CaSc<sub>2</sub>O<sub>4</sub> [#62], strained +1.8% in shear between [100] and [010] by HSE06 → calculated band-gap energy 5.22 eV
Cu<sub>2</sub>Al [#15] by r²SCAN → density of states within about 0.2 eV of the Fermi energy 0.283 states/eV per atom
MgCd<sub>6</sub>S<sub>7</sub> [#160], (0001) plane strained biaxially by +1.5% by PBEsol → hole effective mass m<sub>h</sub>* harmonically averaged over directions 0.368 m₀, total energy per atom referenced to zero strain 2.946 meV/atom, average in-plane stress (σ<sub>xx</sub> + σ<sub>yy</sub>)/2 (tensile > 0) 1.424 GPa
TiNb2Mo3 [Cmmm], -0.75% biaxial strain in the (010) plane by BEEF-vdW → density of states within about 0.2 eV of the Fermi energy 1.069 states/eV per atom, total energy per atom referenced to zero strain 1.230 meV/atom, average in-plane stress (σ<sub>xx</sub> + σ<sub>yy</sub>)/2 (tensile > 0) -1.578 GPa
ReTe2 [P-6m2], on the lattice of WTe2 by r2SCAN+rVV10 → density of states within about 0.4 eV of the Fermi energy 0.486 states/eV per atom, electron spin polarization in an energy window around E<sub>F</sub> 70.65 %
Cu2NiSn [P4/mmm] by HISS → density of states within about 0.2 eV of the Fermi energy 0.263 states/eV per atom, mean carrier speed at the Fermi energy 11.10 10⁵ m/s
SnHg<sub>2</sub>Zn<sub>2</sub>S<sub>5</sub> [#20] by LDA (remark: doubtful: it includes the strain energy of another functional's geometry) → formation energy from the elements -0.49 eV atom⁻¹
Rh<sub>2</sub>Ni<sub>3</sub> [#139] by PBEsol → a-axis length 2.601 Å, density ρ 10.83 g/cm³, average nearest-neighbor distance ⟨d<sub>NN</sub>⟩ 2.505 Å
InPbGaF<sub>6</sub> [#149] by PBEsol → hole effective mass m<sub>h</sub>* harmonically averaged over directions 1.397 m₀, median optical transition energy 6.806 eV
CaRh<sub>3</sub>Ge<sub>2</sub> [#191], -3% [0001] uniaxial strain, lateral dimensions fixed by OFR2 → total energy per atom referenced to zero strain 18.07 meV/atom, applied uniaxial stress (σ > 0 for tension) -10.72 GPa
AlTaNi<sub>2</sub> [#123] by PBEsol (remark: without LO-TO splitting) → highest phonon wavenumber at q = 0 (without LO–TO splitting) 323 cm^-1
MgWSe<sub>4</sub> [#13] by HSEsol → calculated band-gap energy 0.00 eV
Mg<sub>2</sub>Hf<sub>2</sub>Zr [#139] by PBEsol → density of states within about 0.2 eV of the Fermi energy 0.672 states/eV per atom
Sc4Au3Zn [P4/mmm] by PBEsol → formation energy from the elements -0.72 eV atom⁻¹
Ti<sub>4</sub>InC<sub>2</sub>O [#187] by r2SCAN+rVV10 → mean atomic volume 12.3 Å^3/atom
IrCo<sub>3</sub> [#12] by PBEsol+SOC → density of states within about 0.2 eV of the Fermi energy 1.487 states/eV per atom, largest atomic spin magnetic moment 1.672 μ_B, maximum magnitude of the site-projected orbital moment 0.090 μ_B
RuCo2NiAl2 [P3m1], at 7.5 GPa by PBEsol → magnetic moment per atom 0.27 μB per atom
Hg<sub>3</sub>Zn<sub>3</sub>S<sub>4</sub>Se<sub>2</sub> [#156], uniaxial [11-20] strain of -1.5% by PBEsol → calculated band-gap energy 0.00 eV
zinc blende MgTe, (110) plane strained biaxially by +1% by HSE06@PBE → calculated E<sub>g</sub>^dir 3.113 eV; vs experiment: unstrained MgTe (F-43m): band gap = 3.5 eV (quoted in the Experimental column of Table 1)
CuSiF<sub>6</sub> [#148] by WC → magnetic moment per atom 0.12 μB per atom
UNiC2 [P4/nmm] by PBEsol+SOC → density of states within about 0.2 eV of the Fermi energy 1.448 states/eV per atom, largest atomic spin magnetic moment 0.331 μ_B, maximum magnitude of the site-projected orbital moment 0.421 μ_B
BaLaN [#129] by optB88-vdW → mean atomic volume 30.7 Å^3/atom
chalcopyrite AgGaS<sub>2</sub> [#122], uniaxial [100] strain of +1% by HSE06 → calculated band-gap energy 2.27 eV; vs experiment: unstrained AgGaS2 (I-42d): band gap = 2.64 eV (optical absorption edge)
Tl2LiAgBr2Cl2 [Pmm2] by PBEsol → calculated band-gap energy 1.60 eV